First-principles data

| compound | symmetry | case | method | result | experiment |
|---|---|---|---|---|---|
| 4H-ZnS | - | - | vdW-DF2 | CBM effective mass 0.14 m_0 | ZnS (hexagonal (C6v)): electron mass = 0.28 m_e (single crystal) |
| tetragonal zinc tin oxide ZnSnO3 | I4/mcm, tetragonal | - | AM05 | CBM effective mass 0.15 m_0 | - |
| orthorhombic In3AlN2Sb2 | Pmm2, orthorhombic | - | PET-OMAD-S (machine-learned potential) | lowest zone-centre optic mode frequency (negative when imaginary) -215.3 1/cm | - |
| rock-salt CdS | Fm-3m | +2.4% biaxial strain in the (111) plane | DFT-PBEsol | atomic volume 20.2 Å^3/atom | unstrained CdS (F-43m): volume = 24.81 Å³/atom (diffraction) |
| tetragonal iron oxide Fe4O5 | I4/m, tetragonal | - | PET-OMat-S (machine-learned potential) | lowest zone-centre optic mode frequency (negative when imaginary) -991.5 1/cm | - |
| Al6AsP5 | Cm | +2% uniaxial strain along [001], other dimensions held | DFT-PBEsol | m_h* (harmonic average over directions) 0.327 m_0; strain-induced change in total energy 3.765 meV atom⁻¹; uniaxial stress (+ tensile, − compressive) 2.946 GPa | - |
| trigonal Zn3Cd3SSe5 | P3m1, trigonal | - | HSE12s | calculated E_gap 1.76 eV | - |
| rhombohedral Sc4CoCu2Ga intermetallic | R-3m, rhombohedral | - | DFT-PBEsol | elastic tensor component C33 190.6 GPa; elastic tensor component C44 45.05 GPa; VRH Poisson's ratio 0.306; longitudinal sound velocity v_l (polycrystalline) 5.449 km/s; transverse acoustic velocity v_T in polycrystalline form 2.882 km/s; θ_D from the mean sound velocity 377.4 K | - |